Computed values

According to SOGGA, Y3Lu3Ru4In2 (I4/mmm) has an enthalpy of formation of -0.40 eV per atom.
At the r2SCAN level, Cs3LaIn2S6 (Cm) shows an enthalpy of formation of -1.42 eV per atom.
At the r2SCAN level, PtIrGe2 (Pmc21) shows an enthalpy of formation of -0.46 eV per atom.
At the r2SCAN level, iron digermanide (FeGe2) (P4_2/mnm) shows an enthalpy of formation of 0.17 eV per atom.
According to r²SCAN+rVV10, ZrRuBr6 (P31m) has an enthalpy of formation of -1.36 eV per atom.
At the vdW-DF level, Ge3Si6C (R3m) (remark: doubtful: it includes the strain energy of another functional's geometry) shows an enthalpy of formation of 0.27 eV per atom.
According to SevenNet-l3i5 (machine-learned potential), IrCo2Al2Ga (I4/mmm) has an enthalpy of formation of -0.58 eV per atom.
At the PBEsol level, SrYAgSSe2 (Cmcm) shows an enthalpy of formation of -1.59 eV per atom.
According to WC, NbMo2Al (Ama2) (remark: doubtful: it includes the strain energy of another functional's geometry) has an enthalpy of formation of -0.24 eV per atom.
At the PBEsol level, ordered AlAs0.4P0.6 (R3m) shows an enthalpy of formation of -0.51 eV per atom.
At the r²SCAN+D3(BJ) level, TiNb3S8 (C2/m) shows an enthalpy of formation of -1.34 eV per atom.
According to PBEsol, ordered Cs0.5Rb0.5Se (Pmc2_1) has an enthalpy of formation of -0.93 eV per atom.
At the HSE06+D3(BJ) level, ZrTaS4 (Cm) shows an enthalpy of formation of -1.41 eV per atom.
According to PBEsol, ordered Ti0.75Hf0.25 (Amm2) (remark: doubtful: it relaxed to a cell whose proportions differ from the given one's by over 8%) has an enthalpy of formation of 0.04 eV per atom.
At the PET-OMat-S+D3(BJ) (machine-learned potential) level, SnTeSe4 (C2/m) shows an enthalpy of formation of -0.20 eV per atom.
According to SevenNet-l3i5 (machine-learned potential), rutile-type ruthenium oxide has an enthalpy of formation of -0.99 eV per atom. In the lab, it shows a formation enthalpy of -305 kJ/mol (tetragonal, 298 K).
According to PBEsol+D3, RbLiZnO2 (P3m1) has an enthalpy of formation of -1.56 eV per atom.
At the r2SCAN level, PtCdAgZn (P4mm) shows an enthalpy of formation of -0.18 eV per atom.
At the optPBE-vdW level, Rh3Cu6InSn2 (C2/m) shows an enthalpy of formation of -0.13 eV per atom.
At the PBEsol level, CaZn2O3 (P6_3mc) shows an enthalpy of formation of -1.86 eV per atom.
According to PBEsol, ordered Zr0.5Ti1.5N2O (Cm) has an enthalpy of formation of -2.04 eV per atom.
According to RPA@r²SCAN, LaNaS2 (R3m) has an enthalpy of formation of -2.08 eV per atom.
According to PBEsol, BaMgNF (P4/nmm) has an enthalpy of formation of -1.83 eV per atom.
According to r²SCAN+rVV10, HfPd (Cmcm) has an enthalpy of formation of -0.69 eV per atom. When HfPd (Cmcm) is measured, the formation enthalpy is -134.8 kJ/mol (high-temperature mixing calorimetry at 1400 K).
At the PBEsol level, Co7Cu (Fm-3m) shows an enthalpy of formation of 0.08 eV per atom.
At the LDA level, LaRh2NiB (P4/mmm) shows an enthalpy of formation of -0.60 eV per atom.
At the HSE06 level, Y3GaAl2N6 (P3m1) shows an enthalpy of formation of -1.15 eV per atom.
At the HSE06 level, Yb6NbO12 (R-3) shows an enthalpy of formation of -2.59 eV per atom.
At the MS2 level, NaLiCuPS4 (I-4) (remark: doubtful: it includes the strain energy of another functional's geometry) shows an enthalpy of formation of -0.76 eV per atom.
At the mBEEF level, BeZnSeTe (R3m) shows an enthalpy of formation of -0.63 eV per atom.
According to r2SCAN, Mg3STe2 (P-3m1) has an enthalpy of formation of -1.15 eV per atom.
According to HSE06, MgIrCuAl (F-43m) has an enthalpy of formation of -0.52 eV per atom.